DFT results

When the (001) surface plane of ZrF₄ (zirconium(IV) fluoride) in P2₁/c (top layer F, then F and Zr, from the bulk band edges) is calculated with HSE06, the ionization potential (IP) is 12.82 eV.
We ran r2SCAN with HSE06 band edges on the point defect K_Ba in barium tetragermanate-type BaSi₄O₉ in P321 (remark: further charges may be stable) and found that its number of unpaired electrons per defect of charge 0 is 1 and its number of unpaired electrons per defect of charge -1 is 0.00.
We ran r2SCAN on a (100)-oriented Heusler MgNi₂In surface in Fm3̄m (top layer a half layer of Ni, then MgIn) and found that its surface relaxation Δz of the outer Ni atoms (relative to the slab center, outward positive) is -0.39 Å.
We ran HSE06 on the point defect F_O in Na₂BeSiO₄ in P2₁/c (at (0.06, 0.24, 0.38) on a 4e lattice site) and found that its charge-state transition level (1+/1-) referenced to the VBM is 5.60 eV and its charge-state transition level (1+/1-) under the CBM is 0.93 eV.
We ran r2SCAN+U on the (010) surface of TaVO4 in C2/m (ending in half a plane of TaVO4 over TaVO4) and found that its on-site magnetic moment μ of the outermost V atoms is 1.45 Bohr magnetons.
We ran r2SCAN on MgSn(BO3)2 in R-3 and found that its formation energy per atom is -2.52 eV atom⁻¹.
We ran HSE06 on a (110)-oriented cubic scandium sesquioxide surface in Ia3̄ (top layer ScO₂, then Sc₂O₂, from the bulk band edges) and found that its ionization potential (IP) is 6.60 eV.
When the point defect Fe_Zn in 6H-zinc monosulfide (Wyck. 2b, frac. coords. 1/3 2/3 0.83) is calculated with r2SCAN with HSE06 band edges (remark: further charges may be stable), the ZPL position for electron capture by a center of charge +1 is 2.29 eV, the relaxation energy for electron capture in charge state +1 is 0.26 eV, the mean phonon energy ħω for electron capture at q = +1 is 35 meV, the lower limit on the Huang–Rhys factor for electron capture by a center of charge +1 is 7.2, the classical electron capture barrier for charge state +1 is 4.03 eV and the PL peak position for radiative electron capture by the +1 charge state is 2.03 eV.
We ran r2SCAN on a (101̄1)-oriented Zr₃Al₄C₆ surface in R3̄m (top layer C, then Zr and Al) and found that its work function φ is 4.65 eV.
When the point defect Cu_Ga in 3R-copper(I) gallium oxide is calculated with r2SCAN with HSE06 band edges (remark: further charges may be stable), the emission bandwidth at 300 K for electron capture by a center of charge 0 is 0.41 eV.
When the point defect Co_Zr in Ba₇Zr(BO₃)₆ in R3̄ (in the growth limit that most favours this defect) is calculated with r2SCAN with HSE06 band edges, the formation energy with the Fermi level at midgap is -0.61 eV.
When a (101̄1)-oriented Ti₂ZnN surface in P6₃/mmc (top layer Zn, then Ti) is calculated with r2SCAN, the work function φ is 3.72 eV.
When the neutral point defect Va_Te in Nb₃Te in Pm3̄n (tellurium-rich environment) is calculated with r2SCAN (remark: ends as Nb on Te's site beside a vacancy of Nb), the ΔE_f without atomic relaxation is 3.76 eV and the Δμ_tot is 0.0 Bohr magnetons.
When the (10-10) surface of Sc3Ru3GeP2 in P-62m (ending in Sc over P) is calculated with r2SCAN, the work function φ is 3.38 eV.
We ran r2SCAN on the (01-1) surface of alpha-Y2Si2O7 in P-1 (ending in O over YO) and found that its surface relaxation Δz of the outer O atoms (relative to the slab center, outward positive) is 0.01 Å.
When MoNi₄ in I4/m is calculated with r2SCAN, the V/N is 11.3 Å3/atom. As measured, it has a volume of 11.66 Å³/atom (diffraction).